Computed values

TlMgMnTe3 (space group P21/m); r2SCAN+rVV10; band centre from the valence band top (filled shells, Te 5s): -10.94 eV; electrons per atom (filled shells, Te 5p): 4.8; band centre from the valence band top (filled shells, Te 5p): -2.38 eV
Sr5Mg2Sb5F (space group Cmcm); r2SCAN+rVV10; shear modulus: 26.9 GPa; Young's modulus: 66.2 GPa; Poisson ratio: 0.23; density: 4.73 g/cm³; hydrostatic bulk modulus: 40.5 GPa; universal anisotropy index: 0.21
ZrTiFe2 (space group P4/mmm); r2SCAN; nearest neighbours (Ti–Fe): 2.70 Å; nearest neighbours (Zr–Fe): 2.70 Å
tetragonal Au₄Y₅Zn (space group P4/mmm); r2SCAN; reflectance (450 nm): 36 %; reflectance (550 nm): 42 %; reflectance (633 nm): 47 %; reflectance (650 nm): 49 %
monoclinic NaSn₂ (space group C2/m); r2SCAN; energy above hull: 12 meV/atom; cohesive energy: 2.72 eV/atom; density: 4.88 g/cm³; formation energy with spin-orbit coupling: -0.187 eV/atom [lab value: formation enthalpy -62.75 kJ/mol (298 K, acid solution calorimetry)]
trigonal Ca₉N₂Sb₃ (space group P3̄m1); r2SCAN+rVV10; wavelength (dip in reflectance): 600 nm; reflectance (dip in reflectance): 16 %
cubic CIn₂OY₆ (space group Fm3̄m); r2SCAN; mean Bader charge (Y): 1.47 e; mean Bader charge (In): -2.39 e; mean Bader charge (C): -2.46 e; mean Bader charge (O): -1.59 e
tetragonal Ga₃In₄MgSr₂ (space group P4̄m2); r2SCAN; reflectance (450 nm): 61 %; reflectance (550 nm): 61 %; reflectance (633 nm): 62 %; reflectance (650 nm): 62 %
orthorhombic B₄Mn₃Mo₃ (space group Amm2); r2SCAN; nearest neighbours (B–B): 1.79 Å; nearest neighbours (Mn–B): 2.23 Å; nearest neighbours (Mo–B): 2.31 Å
monoclinic Ag₉Ge₂IO₈ (space group C2/m); r2SCAN; elastic constant (C11): 126 GPa; elastic constant (C12): 78.8 GPa; elastic constant (C13): 79.4 GPa; elastic constant (C22): 74.8 GPa; elastic constant (C23): 59.7 GPa; elastic constant (C33): 85.8 GPa
cubic Gd₃OSn (space group Pm3̄m); r2SCAN; computed band gap with spin-orbit coupling: 0.00 eV
orthorhombic Al₅Fe₄Zn (space group Pmmm); r2SCAN; plasma frequency: 2.13 eV; rms Fermi velocity: 2.70 ×10⁵ m/s; resistivity times mean free path: 31.8 ×10⁻¹⁶ Ω m²; lowest plasma frequency: 1.84 eV; highest plasma frequency: 2.62 eV; resistivity times mean free path along best axis: 23.5 ×10⁻¹⁶ Ω m²
orthorhombic Na₂Mg₃(SO₄)₃(OH)₂·4H₂O (space group Cmc2₁); HSE06; computed band gap: 7.0 eV
B2 IrZr; r2SCAN; plasma frequency: 7.49 eV; rms Fermi velocity: 6.70 ×10⁵ m/s; resistivity times mean free path: 6.02 ×10⁻¹⁶ Ω m²
Ba3SrY8Cu4O20 (space group Pm); r2SCAN+U; volume: 14 Å³ per atom
rhombohedral BaGaRhZn (space group R3m); r2SCAN; energy of formation: -0.5 eV per atom
tetragonal CLaMn (space group P4/nmm); r2SCAN + spin-orbit coupling; magnetic anisotropy constant: 1.29 MJ/m³; magnetic anisotropy energy: 0.42 meV per magnetic atom; magnetic anisotropy field: 8.7 T; magnetic hardness parameter: 3.40; bound on the energy product: 28 kJ/m³; spin magnetisation: 0.37 T
hexagonal Ge₃In₆Ni₅Y₇ (space group P6̄); r2SCAN; shear modulus: 47.8 GPa; Young's modulus: 121 GPa; Poisson ratio: 0.27; density: 6.98 g/cm³; hydrostatic bulk modulus: 87.8 GPa; universal anisotropy index: 0.46
tetragonal Ac₂CoFeO₆ (space group P4/mmm); r2SCAN+U; net moment: 0.0 μB per atom
monoclinic BrHgIO₂Pb₂ (space group Cm); r2SCAN+rVV10; hole mass (at 15° from the normal to the bc plane): 0.71 m_e; hole mass (at 15° from c): 1.5 m_e; hole mass (along b): 2.8 m_e
orthorhombic CsEuHgTe₃ (space group Cmcm); r2SCAN+rVV10; states at the Fermi level: 0.58 per eV per atom
tetragonal O₅PuRb₄ (space group I4); HSE06; computed least direct gap: 3.07 eV
tetragonal TcZn₃Zr₄ (space group P4/mmm); r2SCAN; resistivity times mean free path along worst axis: 43.5 ×10⁻¹⁶ Ω m²
rhombohedral CaPd₈Sr₃ (space group R3m); r2SCAN; mean Bader basin volume (Sr): 17.7 Å³; mean Bader basin volume (Ca): 13.9 Å³; mean Bader basin volume (Pd): 21.4 Å³